Simulation summary

crystal, symmetry, system, functional, remark, result, observed
Fe, Fm3̄m, -, EAM (force field), -, volume 12.2 Å³ per atom, volume = 11.58 Å³/atom (diffraction)
H₂CrO₂, Cmc2₁, "freestanding sheet, 2 ML", rVV10, not the ground state, electron affinity 2.62 eV, -
SiGe, Pmm2, "neutral Si vacancy (next to 3 Ge and 1 Si), 32-atom cell, Ge-rich", AM05, doubtful: it includes the strain energy of another functional's geometry, defect formation energy 3.21 eV, -
SrAg₄AsSb, R3m, "point defect Ge_As, sublattice concentration 1/4", DFT (PBEsol), -, substitution energy 0.47 eV, -
HfTa2NbN4, P-6m2, "W substituting for Hf, 1 in 4", DFT (PBEsol), -, lattice constant a 2.969 Å; lattice constant c 11.05 Å; mean distance from the doped site to its 6 nearest neighbours 2.197 Å; change in volume per atom -0.817 %, -
hexagonal close-packed Cd, -, "(101̄1) face, 7.1-Å-thick slab", PET-MAD-S 1.6 (machine-learned potential), "doubtful: the cells may differ in a second way, such as a distortion that only some of them made, so their differences needn't come from the stated change", surface energy 0.52 J/m², Cd (phase not stated): mean surface energy = 0.67 J/m² (573 K)
ordered In₀.₅Ga₀.₅Sb, P3m1, "(112̄0) face, 4.4-Å-thick slab", DFT-LDA, -, electron affinity 3.85 eV, -
wolframite InTaO4, P2/c, "(001) surface, 10.4 Å film", MACE-MPA-0+D3(BJ) (machine-learned potential), -, surface energy 1.53 J/m², -